DFT results

Calculations on FeRhAs4 (P2/m) with r2SCAN meta-GGA yield a magnetic moment per atom of 0.00 μB per atom.
Calculations on RaHfBr6 (R-3) with HSE06 hybrid DFT yield a calculated bandgap of 4.42 eV.
Calculations on cubic PbTiO3 with r2SCANh yield a calculated min. direct gap of 2.60 eV, a calculated Eg^SOC of 2.56 eV, a ρ of 8.34 g/cm^3 and a signed distance to the hull of all other phases (positive above) of 32 meV per atom. When PbTiO3 (P4mm) is measured, the density is 7.9 g/cm³ (single crystal).
Calculations on Hg2As3I (C2/c) with r2SCAN+rVV10 yield a ρ of 7.80 g/cm^3, a signed distance to the hull of all other phases (positive above) of -20 meV per atom and an E_coh of 2.15 eV atom⁻¹.
Calculations on UPS (P4/nmm) with r2SCAN meta-GGA yield a calculated bandgap of 0.00 eV. When it is measured, the band gap is 0 eV (a metal, no gap).
With r2SCAN meta-GGA, we obtain for LuYCo2Ge4 (Pmma) a magnetic moment per atom of 0.00 μB per atom.
With DFT (PBE), we obtain for Sc4CuTe2 (I4/mcm) a magnetic moment per atom of 0.00 μB per atom.
With r2SCAN meta-GGA, we obtain for perovskite-type CdVO3 a ΔHf of -2.08 eV atom⁻¹.
Calculations on Sr2GaNbO6 (I4/m) with G0W0 from r2SCAN yield a lowest direct QP gap from one-shot GW starting from r2SCAN of 5.46 eV and an energy difference between the lowest direct and fundamental quasiparticle gaps (G₀W₀, r²SCAN starting point) of 0.00 eV. When it is measured, the band gap is 3.8 eV (powder, diffuse reflectance).
Calculations on MnNiGe (P4/nmm) with r2SCAN meta-GGA yield a volume of 13.5 Å3/atom.
Calculations on MnCr2WO8 (Imm2) with r2SCAN+U yield a ρ of 6.43 g/cm^3 and a signed distance to the hull of all other phases (positive above) of 22 meV per atom.
With r2SCAN+rVV10, we obtain for Ba2PoTe4 (C2/m) a volume of 40.1 Å3/atom.